Simulation summary

Formula  Symmetry  Method  Result  experimental value
cubic Laves phase HoRh2  -  PBEsol  lattice constant a 7.413 Å  a = 7.425 Å (diffraction)
CsSbSe2  P21/c  LDA  lattice constant a 7.331 Å; lattice constant b 9.949 Å; lattice constant c 7.341 Å; cell angle β 102.41 degrees  -
klockmannite CuSe  P6_3/mmc  r²SCAN+rVV10  lattice constant a 3.969 Å; lattice constant c 17.228 Å  a = 3.94, c = 17.25 Å (covellite type (B18))
C15 ZrMo2  -  BEEF-vdW  lattice constant a 7.620 Å  a = 7.598 Å (Laves)
green phase BaGd2CuO5  -  r²SCAN  lattice constant a 12.281 Å; lattice constant b 5.721 Å; lattice constant c 7.239 Å  a = 12.321, b = 5.724, c = 7.226 Å (diffraction, on the paper's own axes)
rock-salt EuSe  -  PBE+D3  lattice constant a 6.010 Å  a = 6.195 Å
mcconnellite (CuCrO2)  -  vdW-DF2  lattice constant a 3.054 Å; lattice constant c 17.542 Å  a = 2.968, c = 17.002 Å (mcconnellite, powder, electric kiln fired, XRD)
RbY(TeO3)2  Pnma  revPBE  lattice constant a 14.517 Å; lattice constant b 6.122 Å; lattice constant c 9.414 Å  a = 13.728, b = 6.041, c = 8.632 Å (298 K, diffraction, on the paper's own axes)
tetragonal WSi2  -  revPBE+D3  lattice constant a 3.171 Å; lattice constant c 7.759 Å  a = 3.21, c = 7.829 Å (tetragonal)
tetragonal TlInTe2  I4/mcm  HSE06  lattice constant a 8.643 Å; lattice constant c 7.255 Å  a = 8.494 Å
tetragonal LiLuF4  -  vdW-DF3-opt2  lattice constant a 5.130 Å; lattice constant c 10.562 Å  a = 5.132, c = 10.59 Å (scheelite type)
alpha-SnO  P4/nmm  SCAN  lattice constant a 3.803 Å; lattice constant c 4.883 Å  a = 3.802, c = 4.836 Å (tetragonal)